Calculated properties

According to MACE-MPA-0 (machine-learned potential), BrClLi₆O₂ (P4/mmm, #123) ((001) biaxial strain, ε∥ = +2%, ε⊥ = 0) (remark: without LO-TO splitting) has a highest optical phonon frequency at Γ of 535 1/cm.
At the MACE-MPA-0 (machine-learned potential) level, ZrVC2 (P4/mmm) (remark: without LO-TO splitting) shows a highest optical phonon frequency at Γ of 655 1/cm.
At the DFT (PBE) level, LuO₃Y (P3m1, #156) (with the lattice vectors of LaLuO₃) (remark: without LO-TO splitting) shows a highest optical phonon frequency at Γ of 465 1/cm.
According to DFT (PBE), zinc-blende cadmium sulfide (F4̄3m, #216) (at 4 gigapascals) (remark: without LO-TO splitting) has a highest optical phonon frequency at Γ of 245 1/cm. Experimentally, CdS (F-43m) has a highest zone-centre phonon of 246 cm⁻¹ (film, 4.1 nm, 100 K, in situ resonant Raman).
According to SevenNet-l3i5 (machine-learned potential), Ge₃Si (P4̄m2, #115) (+1.2% equibiaxial strain in (001)) (remark: without LO-TO splitting) has a highest optical phonon frequency at Γ of 331 1/cm.
At the DFT (PBE) level, beryllium silicon nitride (P6̄m2, #187) (remark: without LO-TO splitting) shows a highest optical phonon frequency at Γ of 1023 1/cm.
At the PET-OMat-S (machine-learned potential) level, C₈PbSi₇ (P3m1, #156) (at 10 gigapascals) (remark: without LO-TO splitting) shows a highest optical phonon frequency at Γ of 942 1/cm.
According to Stillinger-Weber (force field), zinc-blende mercury telluride (uniaxially strained by +1.6% along [110], zero transverse strain) (remark: without LO-TO splitting) has a highest optical phonon frequency at Γ of 168 1/cm. When HgTe (zinc blende, F-43m) is measured, the highest zone-centre phonon is 116 cm⁻¹ (film, 1.5 K, resonant Raman scattering).
At the DFT (PBE) level, Al₄AsPSb₂ (Pm, #6) (remark: without LO-TO splitting) shows a highest optical phonon frequency at Γ of 394 1/cm.
According to PET-OMAD-S (machine-learned potential), zinc germanium nitride (R3̄m, #166) (+1.5% equibiaxial strain in (101̄0)) (remark: without LO-TO splitting) has a highest optical phonon frequency at Γ of 602 1/cm. Measurements on unstrained ZnGeN2 (Pna21) find a highest zone-centre phonon of 785.9 cm⁻¹ (single crystal, polarized micro-Raman).
At the PET-OMat-S (machine-learned potential) level, CoIrSi₂ (Pmc2₁, #26) (remark: without LO-TO splitting) shows a highest optical phonon frequency at Γ of 436 1/cm.
At the MACE-MPA-0 (machine-learned potential) level, AlGaIn₆Se₈ (Amm2, #38) (remark: without LO-TO splitting) shows a highest optical phonon frequency at Γ of 329 1/cm.
According to DFT (PBEsol), AlInN₂ (P6̄m2, #187) (remark: without LO-TO splitting) has a highest optical phonon frequency at Γ of 665 1/cm.
At the DFT-LDA level, an ultrathin sheet of GaInSe₂ (remark: without LO-TO splitting) shows a highest optical phonon frequency at Γ of 277 1/cm.
At the MACE-MPA-0 (machine-learned potential) level, In₂N₅Sc₂Y (R3̄m, #166) (remark: without LO-TO splitting) shows a highest optical phonon frequency at Γ of 530 1/cm.
At the DFT (PBEsol) level, C₂SiZr (P3m1, #156) (+1.6% equibiaxial strain in (0001)) (remark: without LO-TO splitting) shows a highest optical phonon frequency at Γ of 814 1/cm.